1. Pb₃ZnS₃Te in No. 160: BLYP (remark: doubtful: it relaxed to a cell whose proportions differ from the given one's by over 8%; without LO-TO splitting) highest Γ-point phonon frequency 256 1/cm
2. MgCd3HgSeTe4 in Cm: r2SCAN+D3(BJ) (remark: doubtful: it includes the strain energy of another functional's geometry) energy of mixing ΔE_mix (reference states: Cd₄HgSeTe₄ and Mg₄HgSeTe₄, both in space group Imm2) 6.081 meV per atom
3. NbS₂ (niobium(IV) sulfide) in No. 166, pressure: 0.5 GPa: LDA (remark: without LO-TO splitting) highest Γ-point phonon frequency 412 1/cm [measured: NbS2 (3-layer polytype, R3m) at ambient pressure: highest zone-centre phonon 450 cm⁻¹ (Raman spectroscopy)]
4. ordered Mg₀.₂₅Hg₀.₇₅Se₀.₂₅Te₀.₇₅ in No. 160, +1.6% (0001) biaxial strain: SOGGA E_strain 3.626 meV per atom, ⟨σ∥⟩ (tension positive) 1.123 GPa
5. Mg₂CuInSe₄ in No. 8: r2SCAN average distance d_avg from Mg to the 4 nearest atoms 2.565 Å
6. ordered Cd₀.₂Hg₀.₄Zn₀.₄S in No. 44, at the lattice parameters of CdHg₂Zn₂Se₅: HSE06 computed lowest direct bandgap 1.135 eV
7. CrGe₄ in No. 229: LDA N(E) within ~0.2 eV of EF 0.611 states/eV per atom, DOS spin polarization near EF 22.94 %, highest spin moment of any atom 1.522 μB
8. InAlTe3 in R32: PBEsol N(E) within ~0.2 eV of EF 0.094 states/eV per atom, isotropic shear modulus μ (Hill approximation) 15.30 GPa, Hill-averaged Young's modulus 41.88 GPa, elastic stiffness c11 80.37 GPa, elastic stiffness c12 48.65 GPa, elastic stiffness c13 34.61 GPa
9. ZrSi₂ (zirconium disilicide) in No. 63, pressure: 6 GPa: PBEsol mean atomic volume 15.6 Å^3/atom [measured: ZrSi2 (Cmcm) at ambient pressure: volume 16.79 Å³/atom (diffraction)]
10. RhAlI6 in C2: rVV10 direction-averaged hole mass mh (harmonic mean) 1.318 m₀, isotropic shear modulus μ (Hill approximation) 11.30 GPa, Hill-averaged Young's modulus 28.58 GPa, Poisson's ratio (Voigt–Reuss–Hill average) 0.264
11. Ga3AlPAs3 in Pmm2: HSE06 mean atomic volume 22.3 Å^3/atom
12. Ni₂CuGa in No. 123: HSE12s (remark: without LO-TO splitting) highest Γ-point phonon frequency 269 1/cm
13. Ca₂BiIO₆ in No. 146: r2SCAN mean atomic volume 15.8 Å^3/atom
14. TiVC in Cmmm: HISS computed E_gap 0.00 eV
15. ordered SnS₁.₅Se₀.₅ in No. 6: HSE06 computed E_gap 1.77 eV
16. SmNi2P2 in Fmmm, +3% biaxial strain in the (001) plane, other dimensions held: HSE03 computed E_gap 0.00 eV
17. LaAgSi in No. 109: r2SCAN lattice parameter a 4.323 Å, c-axis length 15.31 Å, density ρ 6.379 g/cm3, avg. NN distance rNN 2.775 Å, minimum first-shell coordination distance d_min of La 3.301 Å, d_max from La to its first coordination shell 3.368 Å
18. SrAl2O4 in Ama2: r2SCAN formation energy -3.31 eV/atom [measured: SrAl2O4 (SOL-A): formation enthalpy -559.4 kcal/mol (298 K)]
19. CsScS₂ in No. 194: PET-OMAD-S+D3(BJ) (machine-learned potential) mean atomic volume 23.7 Å^3/atom
20. VMoF₆ in No. 148, ε_[112̄0] = +0.75%, uniaxial: r2SCAN mean atomic volume 13.2 Å^3/atom
21. Zr₃Au₆Fe₂Co in No. 12: PBEsol average distance from the Au site to its 12 nearest neighbors 2.830 Å
22. BaAs₂Bi in No. 12: PET-OMAD-S (machine-learned potential) (remark: without LO-TO splitting) highest Γ-point phonon frequency 220 1/cm
23. Sc₂TiPd₃ in No. 65: HSE06 N(E) within ~0.2 eV of EF 0.557 states/eV per atom
24. ZrCo₃B in No. 221, at the lattice parameters of ZrRh₃B: HSE06 min. optical phonon freq. at Γ (imag. as negative) 99.25 1/cm